DFT results

C$_{7}$H$_{6}$BFO$_{3}$ in P$\bar{1}$; r2SCAN+rVV10; cell volume per atom: 9.3 A^3/atom; vs measured: volume 10.24 Å³/atom (293 K, diffraction)
Sr$_{2}$Au$_{2}$Al in Fdd2; DFT (r2SCAN); cell volume per atom: 26.8 A^3/atom
Sn$_{6}$Te$_{3}$SeS$_{2}$ in C2/m; r2SCAN+rVV10; cell volume per atom: 28.2 A^3/atom
Rh$_{2}$MnGa in Fm$\bar{3}$m; DFT (r2SCAN); cell volume per atom: 13.7 A^3/atom
Fe$_{5}$O$_{3}$F$_{7}$ in C2; r2SCAN+U; cell volume per atom: 11.5 A^3/atom
FeCo3Ni8 in P-31m; DFT (r2SCAN); cell volume per atom: 10.7 A^3/atom
ZrCo$_{4}$Ga$_{3}$ in R$\bar{3}$m; DFT (r2SCAN); cell volume per atom: 12.8 A^3/atom
CaNiP2 in I-4m2, No. 119; DFT (r2SCAN); cell volume per atom: 17.0 A^3/atom
Rb3Ag2NpBr9 in P-3m1; r2SCAN+U; cell volume per atom: 35.5 A^3/atom
BaPd2In2 in C2/m; DFT (r2SCAN); cell volume per atom: 25.2 A^3/atom
Ca2Co2Si2C in C2/m; DFT (r2SCAN); cell volume per atom: 15.6 A^3/atom
Mg$_{3}$Pt$_{2}$Ag in Cmmm; DFT (r2SCAN); cell volume per atom: 16.3 A^3/atom
ordered Cd$_{0.2}$Zn$_{0.8}$Se in P3m1; DFT (r2SCAN); cell volume per atom: 23.9 A^3/atom
Y12Al7P in I4/mcm; DFT (r2SCAN); cell volume per atom: 25.9 A^3/atom
PrCuS2 in P21/c, No. 14; DFT (r2SCAN); cell volume per atom: 20.3 A^3/atom; vs measured: volume 20.10 Å³/atom (diffraction)
Ti4RhPt3 in Pm; DFT (r2SCAN); cell volume per atom: 15.8 A^3/atom